Na5InS4 (C2) | r²SCAN | net magnetic moment μ 0.00 Bohr magnetons per atom
Y3Mg2N4Cl (R-3m) | r²SCAN | net magnetic moment μ 0.00 Bohr magnetons per atom
Fe2CoB2 (P4/mbm) | r²SCAN | net magnetic moment μ 1.25 Bohr magnetons per atom
Li4CoRuO6 (C2) | r²SCAN | net magnetic moment μ 0.00 Bohr magnetons per atom
NaBH4S4 (I-4) | r²SCAN | net magnetic moment μ 0.00 Bohr magnetons per atom
tetragonal thallium monoselenide | r²SCAN+rVV10 | net magnetic moment μ 0.00 Bohr magnetons per atom
triiron silicide (P63/mmc) | r²SCAN | net magnetic moment μ 1.79 Bohr magnetons per atom; vs experiment: Fe3Si (Fm-3m): net moment = 1.2 μB/atom (roughly)
Hf2Ti3S2 (P63/mmc) | r²SCAN | net magnetic moment μ 0.00 Bohr magnetons per atom